CsErCdTe3 (Cmcm): theory against experiment

Density: calculated: r2SCAN+rVV10 6.04 g/cm³; HSE06+D3 6.39 g/cm³; PBE 5.68 g/cm³; r²SCAN 5.81 g/cm³; HSEsol 6.08 g/cm³; PBEsol 6.114 g/cm³ | measured: 6.016 g/cm³ (orthorhombic, calculated from X-ray cell)
Volume: calculated: HSEsol 36.22 Å³/atom; SevenNet-l3i5 (machine-learned potential) 38.96 Å³/atom; r2SCAN+rVV10 36.44 Å³/atom; HSE06+D3 34.46 Å³/atom; PBEsol 36 Å³/atom; PBE 38.77 Å³/atom; r²SCAN 37.88 Å³/atom | measured: 36.59 Å³/atom (293 K, diffraction)